[PBEsol+D3(BJ)] tetragonal calcium disilicide: density of states within about 0.2 eV of the Fermi energy = 0.250 states/eV per atom, ΔE relative to R-3m (form 1) = -34.38 meV atom⁻¹
[optB88-vdW] trimanganese tetroxide [Fdd2, #43], -0.8% uniaxial strain parallel to [001]: computed E_gap = 0.74 eV
[PBEsol] ordered Si0.5Ge0.4Sn0.1 [R3m, #160], P = 1 GPa: density of states within about 0.2 eV of the Fermi energy = 0.099 states/eV per atom
[RPBE] NdLaBr4, sheet, under an in-plane biaxial strain of +6%: vacuum work function = 3.93 eV
[HSEsol] nickel dichloride [C2/m, #12] (remark: not the ground state): largest on-site spin moment = 1.678 Bohr magnetons [lab value: NiCl2 (CdCl2 type, R-3m): ordered moment = 2.11 μB (for Ni)]
[PET-OMat-S (machine-learned potential)] ordered Sn0.5Ge2Si0.5N4 [C2/m, #12]: volume per atom = 10.5 Å^3/atom
[PW91] Ti2HfCN2 [P-3m1]: density of states within about 0.2 eV of the Fermi energy = 0.338 states/eV per atom
[PBE] ordered CdSe0.75S0.25 [Pm-3m, #221], fixed Sn4Se3S cell (remark: doubtful): density of states within about 0.2 eV of the Fermi energy = 0.180 states/eV per atom
[PBEsol] ordered In0.125Ga0.125Al0.75N [C2/m, #12]: density = 5.258 g/cm^3, average nearest-neighbor distance ⟨dNN⟩ = 2.012 Å, cell length a = 9.298 Å, lattice parameter b = 4.185 Å, unit-cell edge length c = 8.318 Å, conventional-cell β = 116.5 °
[AM05] TiVO4 [P2_1/c, #14]: density of states within about 0.4 eV of the Fermi energy = 0.436 states/eV per atom, spin polarisation of the electronic states near the Fermi level = 83.16 %, largest on-site spin moment = 0.921 Bohr magnetons
[r2SCAN+D3(BJ)] NbW3S2Se6 [P3m1, #156], +3.6% isotropic strain within the (0001) plane: cell length a = 3.423 Å, unit-cell edge length c = 25.29 Å, density = 7.654 g/cm^3, average nearest-neighbor distance ⟨dNN⟩ = 2.534 Å, shortest Se nearest-neighbour distance = 2.556 Å, d_max from Se to its first coordination shell = 2.590 Å
[PBEsol] HfSnSe4, sheet: vacuum work function = 5.80 eV
[LDA (VWN)] Janus SnSSe [P3m1, #156], -1.5% isotropic strain within the (0001) plane: effective mass of electrons = 0.30 m_e
[PBE] ordered GaP0.25As0.75 [R3m, #160], -3% uniaxial strain parallel to [0001]: mean transverse strain ε_trans = 0.565 %
[LDA] ZrW [Cmmm, #65]: volume per atom = 17.5 Å^3/atom
[PBE] rutile germanium oxide, P = 2.5 GPa: volume per atom = 9.7 Å^3/atom [lab value: GeO2 (P42/mnm) at ambient pressure: volume = 9.21 Å³/atom (diffraction)]
[PBEsol] clinopyroxene magnesium metagermanate: volume per atom = 11.0 Å^3/atom [lab value: volume = 10.88 Å³/atom (293 K, diffraction)]
[PBE] FeNi2B3 [C2/m], +1.5% shear strain between [100] and [010]: average nearest-neighbor distance ⟨dNN⟩ = 1.957 Å, shortest Fe nearest-neighbour distance = 2.115 Å, d_max from Fe to its first coordination shell = 2.155 Å
[LDA] zincblende zinc(II) sulfide, -1% uniaxial strain parallel to [111] (remark: doubtful): uniaxial stress σ (positive in tension) = -1.389 GPa
[GFN1-xTB (tight binding)] ordered Si0.5Sn0.5 [Pm-3m, #221]: volume per atom = 17.2 Å^3/atom
[HSE06] SnHfSi2O8 [Pmmm, #47]: computed E_gap = 3.48 eV
[PBEsol] AuCu4Al5 [Cm, #8]: formation energy = -0.25 eV/atom
[PBE+D2] Sn2OH2 [C2/m, #12]: effective mass of electrons = 0.70 m_e
[r²SCAN] Tl3SbS3 [R3m, #160]: effective mass of electrons = 0.39 m_e [lab value: electron mass = 0.12 m_e (10 K, from exciton line shapes in wavelength-modulated reflection)]